Calculated properties

With LDA, we obtain for ordered KTa₀.₅Nb₀.₅O₃ (R3m, rhombohedral) (-1.5% biaxial strain parallel to (0001)) a lattice parameter along the a axis of 5.497 Å, a length of lattice vector c of 13.85 Å and a crystallographic density D_x of 6.160 g/cm3.
With r2SCAN, we obtain for Sn₈AuPd (C222, orthorhombic) (uniaxial strain ∥ [010]: +1.6%) a mean atomic volume of 25 Å³ per atom.
Calculations on alpha-gallium oxide (R3̄c, rhombohedral) (+2.4% biaxial strain parallel to (0001)) with r2SCAN (remark: without LO-TO splitting) yield a top zone-centre optical mode of 666 1/cm. In experiments on Ga2O3 (corundum, R-3c), the highest zone-centre phonon is 686.7 cm⁻¹ (film, Raman scattering).
With PBEsol, we obtain for CoAg (R-3m) a mean atomic volume of 14 Å³ per atom.
Calculations on A15 tungsten with PET-OMAD-S (machine-learned potential) yield an energy relative to fcc of -392.5 meV/atom.
Calculations on V₂CuNaO₆ (C2/c, monoclinic) with PBE+U yield a mean atomic volume of 15 Å³ per atom.
Calculations on ordered Mg₀.₆Cd₀.₄O (I4/mmm, tetragonal) (+1.2% biaxial strain parallel to (100)) with PBEsol yield an electron band mass of 0.22 m_e.
With PET-OMat-S (machine-learned potential), we obtain for a 2D sheet of GeSe (germanium selenide) (-3% in-plane biaxial strain) (remark: doubtful: it relaxed to a cell whose proportions differ from the given one's by over 8%) a strain energy per atom of 13.56 meV/atom and an average in-plane stress (tensile positive) of -1.866 N/m.
Calculations on Pt (platinum) with LDA yield a B_0 of 313 GPa. When Pt (Fm-3m) is measured, the bulk modulus is 278 GPa.
With PBEsol, we obtain for NaLaTi₂O₆ (sodium lanthanum titanate) (I4̄2m, tetragonal) (shear strain of +4.5% between the [110] and [001] directions) an electron band mass of 0.77 m_e.
Calculations on Mo₂NbY (P2/m, monoclinic) with PBE yield a mean atomic volume of 19 Å³ per atom.
With PBE, we obtain for SnNaS₂ (R3̄m, rhombohedral) an electronic DOS in a window of about ±0.4 eV centered on the Fermi energy of 0.442 states/eV per atom.
With r2SCAN, we obtain for Hf3ZrO8 (P-42m) (remark: doubtful: two programs disagree under PBEsol) a directionally averaged hole effective mass (harmonic mean) of 1.332 m_e.
Calculations on HFeS₂ (Cmcm, orthorhombic) with PBEsol yield a spin polarization near the Fermi level of -24.15 % and a maximum atom-resolved spin moment of 0.514 μB.
With PBEsol, we obtain for C15 V₂Zr (Fd3̄m, cubic) a wavenumber of the lowest-lying optical phonon at the Brillouin zone centre (negative if imaginary) of 127.5 1/cm.
With rev-vdW-DF2, we obtain for Mo₃TiS₄Se₄ (Pmm2, orthorhombic) (+1% biaxial strain parallel to (010)) a strain energy per atom of 2.401 meV/atom and an average of the two in-plane principal stresses (tension taken as positive) of 2.121 GPa.
Calculations on MoMn₆O₁₂ (R3̄, rhombohedral) with r2SCAN yield a net magnetic moment μ of 1.3 μ_B/atom.
Calculations on Ti3NbN4 (Cmmm) (on the lattice of Zr3NbN4) with PBE yield an electronic DOS in a window of about ±0.2 eV centered on the Fermi energy of 0.552 states/eV per atom.
With PBE, we obtain for BiSbO₄ (bismuth antimonate) (I4₁/a, tetragonal) (at a pressure of 2.5 GPa) a computed electronic band gap of 2.2 eV.
Calculations on HfGeO₄ (hafnium germanate) (I4̄m2, tetragonal) with r2SCAN yield a directionally averaged hole effective mass (harmonic mean) of 3.402 m_e.
With RPBE, we obtain for a 2D sheet of ordered W₀.₅Mo₀.₅Te₂ an E_vac − E_VBM of 4.7 eV.
Calculations on ordered Hf₀.₅Zr₀.₅TaS₄ (P2/m, monoclinic) with PBE+D3(BJ) yield a mean distance d_avg of the 3 nearest atoms from the S site of 2.505 Å.
Calculations on ordered Hf₁.₅Zr₀.₅N (Amm2, orthorhombic) with TPSS yield an electronic DOS in a window of about ±0.2 eV centered on the Fermi energy of 0.425 states/eV per atom.
Calculations on In₂Co₂₁B₆ (Fm3̄m, cubic) with PBE yield a formation enthalpy of -0.1 eV/atom.